titanium iron silicide (Ti₃Fe₈Si) [R3m] was studied in DFT (r2SCAN), where its magnetisation μ_0M equals 1.13 T and its P(E_F) equals -4 %.

Within DFT (r2SCAN), manganese iron silicide (MnFeSi) [Pnma] is found to have a magnetisation μ_0M of 1.60 T and a P(E_F) of -42 %.

Within DFT (r2SCAN), vanadium sulfide (V₇S₈) [P-1] is found to have a magnetisation μ_0M of 0.14 T and a P(E_F) of -2 %.

Within DFT (r2SCAN), CaLa3Ir [P-1] is found to have a magnetisation μ_0M of 0.029 T and a P(E_F) of -5 %.

In experiments on Fe3Sn2 (R-3m), the net moment is 1.18 μB/atom (roughly, at 5 K). kagome Fe₃Sn₂ was studied in DFT (r2SCAN), where its magnetisation μ_0M equals 1.04 T and its P(E_F) equals -23 %.

FrAm(SeO₄)₂ [P-1] was studied in DFT (r2SCAN), where its magnetisation μ_0M equals 0.29 T.

BiNiF6 [P312] was studied in r²SCAN+U, where its magnetisation μ_0M equals 0.12 T and its P(E_F) equals -63 %.

Within DFT (r2SCAN), manganese nickel antimonide (MnNi₆Sb) [P-6m2] is found to have a magnetisation μ_0M of 0.80 T and a P(E_F) of -52 %.